GeSi2O6 in C2, #5, under biaxial strain of -1.6% in the (001) plane; PET-OMAD-S (machine-learned potential); V/N: 12.7 Å^3/atom
ThCoGa4 in Cmcm, #63; GGA-PBEsol; V/N: 17.3 Å^3/atom
NaLiSO4 in P63, #173; MACE-MPA-0 (machine-learned potential); V/N: 13.5 Å^3/atom [observed: NaLiSO4 (P31c): volume 11.83 Å³/atom (296 K, diffraction)]
In2O in Pn-3m, #224; optB88-vdW; V/N: 23.9 Å^3/atom
TaNbC2 in P-6m2, #187; PET-OMAD-S (machine-learned potential); V/N: 12.9 Å^3/atom
Zn6S3Se2Te in P3m1, #156; GGA-PBE; V/N: 22.7 Å^3/atom
KCrO2F in P21/m, #11; PBE+U; V/N: 19.4 Å^3/atom
Fe6GaSn in P-6m2, at 7.5 GPa; GGA-PBE; V/N: 12.5 Å^3/atom
LaYO3 in P-3m1, #164, under biaxial strain of +3.6% in the (0001) plane; RPBE+SOC; V/N: 16.0 Å^3/atom
CdHgSTe in R3m, #160; Stillinger-Weber (force field); V/N: 29.1 Å^3/atom
Mg14CuFeO16 in P4/mmm; DFT-LDA; V/N: 9.0 Å^3/atom
Co3Pd in P-3m1, #164, under uniaxial strain of +1.5% in the [0001] direction; GGA-PBEsol; V/N: 11.7 Å^3/atom
Co3Ir in P-6m2, #187; GGA-PBEsol; V/N: 11.7 Å^3/atom
CuZnO2 in P4mm, #99; DFT-LDA; V/N: 11.0 Å^3/atom
RuPt in P-6m2, #187, under biaxial strain of -3% in the (11-20) plane; PET-OMat-S (machine-learned potential); V/N: 14.4 Å^3/atom
FeCoPd in P3m1, #156, under uniaxial strain of -2% in the [0001] direction; GGA-PBEsol; V/N: 12.3 Å^3/atom